Computed values

| Formula | Symmetry | System | observed | Method | Remark | Result |
|---|---|---|---|---|---|---|
| CdZn₄S₂Se₃ | Imm2 | biaxially strained by -3% in the (100) plane | - | HSE06 | - | calculated VBM–CBM gap 2.3 eV |
| C₃₀H₁₂O₄ | P-1 | 2 GPa | - | non-SCC DFTB+LJ (tight binding) | doubtful | average electron effective mass 6.41 mₑ |
| ScY2AlGaN5 | Cm | - | - | HSE06 | - | average electron effective mass 0.94 mₑ |
| PdFe₅B₂ | Immm | - | - | MACE-MPA-0 (machine-learned potential) | - | shear modulus (VRH average) 65.12 GPa; Young's modulus (Voigt–Reuss–Hill average) 172.8 GPa; Poisson's ratio (Voigt–Reuss–Hill average) 0.327; longitudinal acoustic velocity (polycrystalline average) 5.673 km s⁻¹; transverse wave speed c_T in a polycrystalline solid 2.878 km s⁻¹; Θ_D (elastic) 435.1 K |
| ordered Sn₀.₁Ge₀.₃Si₀.₆ | I-4m2 | - | - | GFN1-xTB (tight binding) | - | lowest optical phonon frequency at Γ (imaginary shown as negative) 43.97 cm⁻¹ |
| β-HgS | F-43m | -2.4% uniaxial strain along [111] | - | LDA | - | E_strained − E_unstrained 2.333 meV/atom; longitudinal stress in uniaxial tension (+) or compression (−) -1.233 GPa |
| LaGaN₂ | P3₁21 | -3.6% uniaxial deformation along [0001] | - | MACE-MPA-0 (machine-learned potential) | - | cell volume per atom 15 Å³ per atom |
| C₁₂O₁₂Ru₄S₄ | I-43m | 1.5 GPa | - | TASK | doubtful | orientationally averaged effective hole mass (harmonic average) 5.475 mₑ |
| Y4S3O4 | Amm2 | at 3 GPa | - | HSE06 | - | unit cell dimension a 8.064 Å; b-axis length 3.736 Å; lattice parameter c 11.91 Å; D_calc 4.773 g/cm3; mean nearest-neighbour distance 2.248 Å; shortest Y nearest-neighbour distance 2.173 Å |
| K2AlGaSe4 | C2 | C2 order with 33% unlike pairs | - | PET-OMAD-S (machine-learned potential) | - | heat of formation -1.0 eV per atom |
| BaCu₄As₂ | R-3m | biaxially strained by -0.8% in the (0001) plane | - | r2SCAN | - | calculated VBM–CBM gap 0.0 eV |
| B₂O₃-I | - | +1.5% uniaxial deformation along [0001] | - | r2SCAN | - | average electron effective mass 1.57 mₑ |
| C8H9NSe | P-1 | at 0.5 GPa | - | AK13 | - | calculated VBM–CBM gap 2.4 eV |
| Sn₂Pb₃Si₃ | Amm2 | biaxially strained by +1.5% in the (001) plane | - | r2SCAN | - | cell volume per atom 32 Å³ per atom |
| AgHgCdSiS₄ | I-4 | - | - | BLYP | - | heat of formation -0.4 eV per atom |
| L12 PtCu₃ | - | biaxially strained by -2% in the (110) plane | - | PBEsol | - | mean density of states in a window of roughly ±0.2 eV centred on E_F 0.465 states/eV per atom; E_strained − E_unstrained 9.437 meV/atom; mean biaxial stress (tension positive) -6.357 GPa |
| Zr2CrWTa4C8 | P-1 | - | - | vdW-DF-cx | - | magnetic moment per atom 0.1 Bohr magnetons per atom |
| Pb₄CdS₃Se₂ | R3m | biaxially strained by +0.75% in the (11-20) plane | - | HSE06 | - | calculated E_g (direct) 1.022 eV; E_strained − E_unstrained 0.634 meV/atom; mean biaxial stress (tension positive) 0.567 GPa |
| Hf₂MoSnTe₆S₂ | P2/m | - | - | TM | - | magnetic moment per atom 0.2 Bohr magnetons per atom |
| Cd4ZnSeTe4 | I-4m2 | - | - | r2SCAN | - | average electron effective mass 0.09 mₑ |
| MgTl2HfTe4 | P4/nbm | - | - | r2SCAN | - | heat of formation -0.7 eV per atom |
| W₃TaSe₈ | P-6m2 | - | - | GFN1-xTB (tight binding) | without LO-TO splitting | highest Γ-point phonon frequency 308 cm⁻¹ |
| ordered Hg₀.₅Zn₀.₅Se | Cm | - | - | PBEsol | doubtful: it relaxed to a cell whose proportions differ from the given one's by over 8% | cell volume per atom 26 Å³ per atom |
| CH₇N₇O₄ | Pc | biaxially strained by -1% in the (001) plane | - | LDA | - | calculated VBM–CBM gap 2.1 eV |
| W₂ReTe₄Se₂ | P3m1 | - | - | HSE06 | doubtful | magnetic moment per atom 0.0 Bohr magnetons per atom |
| WAl8 | I4/mmm | -1% biaxial strain in the (001) plane | - | rev-vdW-DF2 | - | calculated VBM–CBM gap 0.0 eV |
| Cu₃Pd₃In₂SnSb | Pm | - | - | r2SCAN | - | cell volume per atom 18 Å³ per atom |
| PdCo₃Ni₃ | R3m | - | - | PBEsol | - | heat of formation 0.1 eV per atom |
| MoO3-II | P21/m | -0.5% biaxial strain in the (001) plane | unstrained MoO3 (Pnma): volume = 12.69 Å³/atom (diffraction) | rev-vdW-DF2 | - | cell volume per atom 13 Å³ per atom |
| TaWSSe₃ | P-3m1 | - | - | rVV10 | - | heat of formation -0.7 eV per atom |
| Hg₅ZnS₂Te₄ | P3m1 | - | - | r2SCAN | - | single-crystal elastic constant C44 12.40 GPa; Poisson's ratio (Voigt–Reuss–Hill average) 0.357; longitudinal acoustic velocity (polycrystalline average) 2.972 km s⁻¹; transverse wave speed c_T in a polycrystalline solid 1.403 km s⁻¹; Θ_D (elastic) 149.5 K |
| Mn3NP | Cmcm | spins ferromagnetic | - | r2SCAN | - | unit cell dimension a 3.037 Å; b-axis length 9.747 Å; lattice parameter c 7.374 Å; D_calc 6.383 g/cm3; mean nearest-neighbour distance 2.068 Å |